DFT results

tetragonal zirconium oxide (P42/nmc, No. 137), (001) biaxial strain, ε∥ = -0.5% by GGA-PBEsol => lattice parameter along the a axis 3.569 Å, cell parameter along the c axis 5.187 Å; vs expt.: unstrained ZrO2 (P42/nmc): a = 3.592, c = 5.179 Å (diffraction)
Al4GaAs5 (Cm) by PET-MAD-S 1.6+D3(BJ) (machine-learned potential) => cell volume per atom 22.6 Å³ per atom
zinc(II) selenide, thin film exposing the (110) face, thickness ≈ 8 Å by revTPSS => E_vac − E_CBM 3.57 eV
rhombohedral Ti2Zr2HfN5 (R-3m, No. 166), substitutional C on the N site (next to 6 Ti), dopant: C, 20% by GGA-PBEsol => lattice parameter along the a axis 3.132 Å, cell parameter along the c axis 38.38 Å, average distance from the dopant site to its 6 nearest neighbors 2.161 Å, lattice volume change on a per-atom basis 1.324 %
body-centered cubic tantalum metal, Sc at a substitutional site, substituted fraction x = 1/32 by GGA-PBEsol => substitution energy E_sub 0.92 eV
monoclinic SnGeBi4Te8 (C2/m, No. 12), 2D form, 1L by PW91 => average electron effective mass 0.11 mₑ
monoclinic Ge2Bi3SbTe8 (Pm, No. 6) by rev-vdW-DF2 => cell volume per atom 32.1 Å³ per atom
cubic Co7Hf4Ge6 (Im-3m, No. 229), neutral vacancy on the Co sublattice (4-fold site), supercell size: 34 atoms, reference: pure elements by LAK (remark: doubtful: it includes the strain energy of another functional's geometry) => E_form 1.17 eV
orthorhombic MoWSTe3 (Pmc21, No. 26), 2D form, layer count 2 by vdW-DF-C09 (remark: doubtful) => E_vac − E_CBM 3.77 eV
orthorhombic Si5C (Imm2, No. 44), (100) facet, 5.3 Å slab by GGA-PBEsol => WF 5.13 eV
orthorhombic PZT 50/50 (Amm2, No. 38), (010) facet, 16.0 Å slab by HSEsol => theoretical bandgap energy 3.42 eV
monoclinic Ga2PAs (C2/m, No. 12), (100) facet, 6.6 Å slab by GGA-PBE => E_surf 0.61 J/m2
3R-molybdenum diselenide, 2D form, layer count 4 by rev-vdW-DF2 => average electron effective mass 0.64 mₑ
monoclinic Si5GeN8 (Pm, No. 6), substitutional C on the N site (site 2 of 8), substituted fraction x = 1/16 by PBE+D3(BJ) => total magnetic moment per cell 1 Bohr magnetons, maximum spin magnetic moment on a single atom 0.548 Bohr magnetons
cubic copper (Fm-3m, No. 225), (111) facet, 16.8 Å slab by GGA-PBE => density of states within about 0.2 eV of the Fermi energy 0.321 states/eV per atom
Ti5Co (R-3m) by GGA-PBE => cell volume per atom 16.0 Å³ per atom
rhombohedral LaCsNF (R3m, No. 160), (11-20) facet, 7.7 Å slab by r²SCAN => E_vac − E_CBM 0.86 eV
orthorhombic CrCoS2Br2 (Pmm2, No. 25), 2D form, 1L by DFT-LDA (remark: doubtful) => density of states within about 0.2 eV of the Fermi energy 0.306 states/eV per atom, spin polarization around the Fermi energy 18.25 %
monoclinic Sn4Se5S3 (Cm, No. 8), 2D form, 1L by SCAN (remark: doubtful: it includes the strain energy of another functional's geometry) => ΔEf -0.37 eV/atom
beta-silicon nitride (P63/m, No. 176), (0001) facet, 7.3 Å slab by r2SCAN+D4 (remark: doubtful: it includes the strain energy of another functional's geometry) => E_surf 3.23 J/m2; vs expt.: Si3N4 (phase not stated): mean surface energy 1.8 J/m² (clean powder)
monoclinic magnesium metagermanate (C2/m, No. 12), (001) facet, 5.7 Å slab by GGA-PBE => ionization potential (IP) 6.58 eV
SnSi2S5O (P1) by PBE+D3 => cell volume per atom 22.3 Å³ per atom
In4HfGeSi2O14 (Cm) by optB88-vdW (remark: doubtful: it includes the strain energy of another functional's geometry) => mixing enthalpy with respect to Cm In2GeSiO7 and Cm In2HfSiO7 9.150 meV/atom
Bi2PV3C6, 2D form by optB88-vdW (remark: doubtful: it includes the strain energy of another functional's geometry) => ΔEf 0.70 eV/atom